First-principles data

| compound | space group | case | method | remark | result | expt. |
|---|---|---|---|---|---|---|
| monoclinic Na1 Nd2 O6 Ru1 | No. 14 | - | r²SCAN | - | volume 12.9 Å³ per atom | volume = 12.79 Å³/atom (diffraction) |
| MgCdSi2P4 | I-4 | - | r²SCAN | signs depend on the cell's orientation | piezoelectric strain coefficient (d14) 2.8 pC/N; piezoelectric strain coefficient (d15) 0.6 pC/N; piezoelectric strain coefficient (d31) 0.9 pC/N; piezoelectric strain coefficient (d36) 2.7 pC/N | - |
| monoclinic Os1 P1 S1 | No. 14 | - | r²SCAN | - | volume 15.2 Å³ per atom | - |
| Na3Sn2ClF6 | R-3c | holes | HSE06 with spin–orbit coupling | - | Seebeck coefficient at 900 K (doping 1e+18 per cm³) 771 μV/K; Seebeck coefficient at 900 K (doping 1e+19 per cm³) 572 μV/K; Seebeck coefficient at 900 K (doping 1e+20 per cm³) 374 μV/K; Seebeck coefficient at 900 K (doping 1e+21 per cm³) 174 μV/K | - |
| Ag2Cu2TeO6 | C2/m | - | r²SCAN | - | highest phonon frequency 654 cm-1; mean phonon frequency 318 cm-1; Debye temperature of the mean phonon frequency 610 K; widest phonon gap 10 cm-1; zero point energy 59.2 meV/atom; isochoric specific heat at 298 K 0.384 J/(g K) | - |
| orthorhombic Br3 Rb1 Yb1 | No. 62 | - | r2SCAN+rVV10 | - | volume 34.0 Å³ per atom | - |
| Mn3Cr2Si3O12 garnet | - | for T = 600 K | r2SCAN+U | - | frequency below which heat is carried (50%) 61 cm-1; frequency below which heat is carried (90%) 406 cm-1 | - |
| GeSi2S6 | C2/c | holes | r2SCAN with spin–orbit coupling | - | Seebeck coefficient at 300 K (doping 1e+18 per cm³) 537 μV/K; Seebeck coefficient at 300 K (doping 1e+19 per cm³) 340 μV/K; Seebeck coefficient at 300 K (doping 1e+20 per cm³) 161 μV/K; Seebeck coefficient at 300 K (doping 1e+21 per cm³) 49 μV/K | - |
| monoclinic Ca2 In1 O6 Ru1 | No. 14 | - | r²SCAN | - | mean on site force constant (Ca) 122 N/m; mean on site force constant (In) 270 N/m; mean on site force constant (Ru) 548 N/m; mean on site force constant (O) 183 N/m | - |
| tetragonal thallium gallium diselenide | No. 140 | - | HSE06 with spin–orbit coupling | - | undoped conductivity over relaxation time (a, 600 K) 0.0040 ×10¹⁸ per Ω m s; undoped conductivity over relaxation time (a, 900 K) 0.070 ×10¹⁸ per Ω m s; undoped conductivity over relaxation time (c, 600 K) 0.0040 ×10¹⁸ per Ω m s; undoped conductivity over relaxation time (c, 900 K) 0.079 ×10¹⁸ per Ω m s | - |
| orthorhombic In1 O7 Sb1 Y2 | No. 74 | - | r²SCAN | - | static dielectric constant 19.4 | - |
| ReO3-type aluminum fluoride | - | electrons in the conduction band | r2SCAN with spin–orbit coupling | - | Seebeck coefficient at 600 K (doping 1e+18 per cm³) -510 μV/K; Seebeck coefficient at 600 K (doping 1e+19 per cm³) -314 μV/K; Seebeck coefficient at 600 K (doping 1e+20 per cm³) -136 μV/K | - |
| tetragonal Ag1 Cu1 In2 Te4 | No. 82 | - | r2SCAN+rVV10 | - | mean phonon frequency (Ag) 82 cm-1; mean phonon frequency (Cu) 121 cm-1; mean phonon frequency (In) 115 cm-1; mean phonon frequency (Te) 112 cm-1 | - |
| monoclinic Li2 Mo1 O6 Te1 | No. 14 | - | r²SCAN | - | vibrational free energy (50 K) 70 meV/atom; vibrational free energy (100 K) 69 meV/atom; vibrational free energy (200 K) 60 meV/atom; vibrational free energy (298 K) 43 meV/atom; vibrational free energy (600 K) -42 meV/atom; vibrational free energy (1000 K) -209 meV/atom | - |
| orthorhombic Rh1 Si1 Y1 | No. 62 | - | r²SCAN | - | superconducting temperature at other mu star (0.10) 0.63 K; superconducting temperature at other mu star (0.16) 0.00 K | - |
| orthorhombic Mg1 O4 Sn1 Zn1 | No. 74 | for T = 600 K | r²SCAN | - | lattice thermal conductivity 8.9 W/(m K); isotopically pure lattice thermal conductivity 9.1 W/(m K); lattice thermal conductivity in 100 nm grains 5.5 W/(m K); lattice thermal diffusivity 2.7 mm²/s; isochoric heat capacity 3.35 MJ/(m³ K); heat capacity weighted anharmonic linewidth percent of frequency 2.8 | - |
| orthorhombic zinc monoantimonide | - | - | r²SCAN | - | mean on site force constant (Zn) 67 N/m; mean on site force constant (Sb) 122 N/m | - |
| Mg2Ge3O8 | C2/m | - | r²SCAN | - | static dielectric constant 9.3 | - |
| monoclinic Ga2 La3 Ni4 | No. 12 | - | r²SCAN | - | plasma energy 2.9 eV; root mean square Fermi speed 0.27 ×10⁶ m/s; states of both spins at Fermi level 0.85 per eV per atom; electron phonon coupling lambda 0.71; transport electron phonon coupling 0.74; phonon energy below which half of the transport coupling lies 11 meV | - |
| orthorhombic As1 La1 S1 | No. 62 | electrons in the conduction band | HSE06 with spin–orbit coupling | - | highest power factor over relaxation time (with a coefficient of at least 100 microvolt per K, 600 K) 17 ×10¹⁰ W/(m K² s); highest power factor over relaxation time (with a coefficient of at least 100 microvolt per K, 900 K) 32 ×10¹⁰ W/(m K² s) | - |
| PdO2 | P-3m1 | - | r2SCAN+rVV10 and r2SCAN | - | electron Frohlich coupling 0.279; electron polaron binding 22 meV; electron polaron mass 0.83 m_e; hole Frohlich coupling 0.519; hole polaron binding 40 meV; hole polaron mass 2.8 m_e | - |
| orthorhombic Ag1 P1 S1 | No. 62 | - | r²SCAN | - | highest mode slope 5.9 cm-1/GPa; highest mode Gruneisen parameter 0.67; least Gruneisen parameter of modes from 50 cm-1 -3.7; bulk modulus 59 GPa | - |
| monoclinic C6H4Cu2N4S2 | No. 14 | electrons in the conduction band | HSE06 with spin–orbit coupling | - | Seebeck coefficient at 900 K (doping 1e+18 per cm³) -767 μV/K; Seebeck coefficient at 900 K (doping 1e+19 per cm³) -569 μV/K; Seebeck coefficient at 900 K (doping 1e+20 per cm³) -370 μV/K; Seebeck coefficient at 900 K (doping 1e+21 per cm³) -163 μV/K | - |
| triclinic C10H8CoN6O4S2 | No. 2 | - | r2SCAN+rVV10 and HSE06 | - | strongest infrared line 2087 cm-1; strongest infrared line's intensity 2866 km/mol; total infrared intensity 11441 km/mol; highest polar longitudinal frequency 3228 cm-1 | - |